Q: What does PET-OMat-S (machine-learned potential) give for tetragonal TaAlBa₂O₆ [P4/mmm, No. 123]?
A: The bulk modulus is 153 GPa.

Q: What does PBEsol give for ZrRuBi [P-62m] (at 2 GPa)?
A: The calculated band gap is 0.00 eV.

Task: estimate the PET-OMAD-S (machine-learned potential) result for monoclinic Cu₃PS₄ [Pm, No. 6].
Answer: volume 17.0 Å³/atom
Experimentally, Cu3PS4 (Pmn21) has a volume of 17.52 Å³/atom (diffraction).

Q: What does PBEsol give for orthorhombic CuCoNb [Imma, No. 74] (+1.2% axial strain in the [001] direction) (remark: doubtful)?
A: The net moment is 0.05 μB/atom.

Task: estimate the PBEsol result for rhombohedral Au₃FeZr₂ [R3̄m, No. 166] (remark: doubtful).
Answer: energy of formation -0.17 eV/atom

Task: estimate the PBEsol result for monoclinic BaCu₂O₂ [C2/c, No. 15] (in the Cu₂PbO₂ lattice).
Answer: calculated band gap 0.94 eV

Task: estimate the r2SCAN result for Al4PSbAs2 [I-4] (+1.6% biaxial strain in the (110) plane).
Answer: mean electron mass 0.29 m_e

Q: What does MACE-MPA-0 (machine-learned potential) give for monoclinic ZrHfN₂O [Cm, No. 8]?
A: The bulk modulus is 197 GPa.

Q: What does PBEsol give for monoclinic ordered Ge₀.₂₅Si₀.₇₅ [C2/m, No. 12]?
A: The lowest optical phonon at the zone centre (negative if imaginary) is 87.75 cm⁻¹.

Task: estimate the r²SCAN+SOC result for tetragonal In₂CN [P4/mmm, No. 123].
Answer: density of states within about 0.2 eV of the Fermi level 0.457 states/eV per atom and mean Fermi velocity 5.024 10⁵ m/s

Task: estimate the PBEsol result for chalcopyrite AgGaSe2 [I-42d] (+1.6% uniaxial strain along [100], other dimensions held).
Answer: calculated band gap 0.16 eV
Measurements on unstrained AgGaSe2 (I-42d) find a band gap of 1.8 eV (powder, optical band gap).

Task: estimate the PBE result for tetragonal CuScRbN₂ [P4̄m2, No. 115].
Answer: lattice constant a 3.867 Å, lattice constant c 6.414 Å, density 3.843 g/cm³ and mean distance to the nearest neighbour 2.296 Å

Task: estimate the MACE-MPA-0 (machine-learned potential) result for hexagonal RuVN₂ [P6̄, No. 174] (remark: without LO-TO splitting).
Answer: top optical phonon 447 cm-1

Task: estimate the LDA result for rhombohedral ZnSiO₃ [R32, No. 155] (+4.5% axial strain in the [112̄0] direction).
Answer: hole mass (harmonic mean over directions) 1.218 m_e

Task: estimate the HSE06 result for trigonal AlGa₅N₆ [P3m1, No. 156].
Answer: calculated band gap 3.48 eV

Task: estimate the PBE result for tetragonal Ti₂SrCaO₆ [P4mm, No. 99] (-1.5% equibiaxial strain in (001)).
Answer: strain normal to the (001) plane 4.550 %

Q: What does GFN1-xTB (tight binding) give for rhombohedral Ti₃NbC₄ [R3̄m, No. 166] (+1% equibiaxial strain in (0001))?
A: The volume is 9.5 Å³/atom.

Task: estimate the PBEsol result for monoclinic Mo₂VLu [P2/m, No. 10].
Answer: energy of formation 0.28 eV/atom

Q: What does rigid-ion Morse (force field) give for MgZnO2 [P4/mmm] (+3% biaxial strain in the (001) plane)?
A: The energy relative to the unstrained cell is 15.13 meV/atom and the mean in-plane stress, positive in tension is 8.006 GPa.

Q: What does rigid-ion Morse (force field) give for GeSi3O8 [C2] (-1.5% uniaxial strain along [010])?
A: The volume is 14.2 Å³/atom.

Q: What does PBEsol give for hcp Cd (-1.5% equibiaxial strain in (101̄0))?
A: The lowest optical phonon at the zone centre (negative if imaginary) is 38.64 cm⁻¹.

Task: estimate the PET-OMAD-S (machine-learned potential) result for rhombohedral InBPSb [R3m, No. 160].
Answer: energy of formation 0.11 eV/atom

Task: estimate the PBE result for tetragonal ordered Zr₀.₅Hf₀.₅O₂ [P4/mmm, No. 123] (in the ZrTiO₄ lattice).
Answer: hole mass (harmonic mean over directions) 0.704 m_e

Task: estimate the rVV10 result for rhombohedral GeBi₂S₂Te₂ [R3m, No. 160].
Answer: volume 29.3 Å³/atom